When Hf2MoAu (space group Fm-3m) is calculated with r2SCAN, the average volume per atom is 18.5 Å³ per atom.
We ran PBEsol on BaSbO3 (space group R-3) and found that its lowest q = 0 optical phonon frequency ν_opt (minus sign if imaginary) is 12.11 cm⁻¹.
We ran AK13 on BaCaZnP2 (space group Cmc21) and found that its effective mass of electrons is 0.43 m₀.
When rhombohedral Na2ScInCl6 (space group R3, rhombohedral) is calculated with PBEsol, the effective mass of electrons is 2.46 m₀.
We ran PBEsol on zinc-blende gallium monophosphide and found that its average volume per atom is 20.1 Å³ per atom. When it is measured, the volume is 20.24 Å³/atom (diffraction).
When tetragonal LaTi2PdIr (space group I4mm, tetragonal) is calculated with r2SCAN, the ΔH_f is -0.69 eV per atom.
We ran r²SCAN+rVV10 on rhombohedral LiFeHf2O6 (space group R3, rhombohedral) and found that its average volume per atom is 11.2 Å³ per atom.
We ran LAK on tetragonal Sc3Ir2Ag (space group P4/mmm, tetragonal) and found that its average volume per atom is 18.5 Å³ per atom.
When KLaSSe (space group R3m) is calculated with r2SCAN, the average volume per atom is 30.8 Å³ per atom.
We ran PET-OMat-S (machine-learned potential) on cubic ScZrRuIr (space group F-43m, cubic) and found that its average volume per atom is 17.2 Å³ per atom.
We ran PBEsol on cubic ordered BaTe0.75Se0.25 (space group Pm-3m, cubic) and found that its average volume per atom is 40.3 Å³ per atom.
We ran HSE06 on tetragonal NiAuCu2Sn8 (space group I4/mmm, tetragonal) and found that its average volume per atom is 22.6 Å³ per atom.
We ran PET-OMat-S (machine-learned potential) on Hf2WPd (space group P4/mmm) (+3% uniaxial strain along [110]) (remark: without LO-TO splitting) and found that its highest optical phonon frequency at Γ is 170 cm⁻¹.
When Ca2AgAs (space group Fm-3m) is calculated with r2SCAN, the lowest q = 0 optical phonon frequency ν_opt (minus sign if imaginary) is 75.59 cm⁻¹.
When triclinic ordered Cd0.5Zn0.5SiSb0.5P1.5 (space group P1, triclinic) (at 4 GPa) is calculated with HSE06, the largest Si–ligand distance in the first coordination shell is 2.503 Å and the (V − V_0)/V_0 is -4.634 %.
We ran Stillinger-Weber (force field) on Zn6HgSe3Te4 (space group R3m) and found that its bulk modulus K is 66 GPa.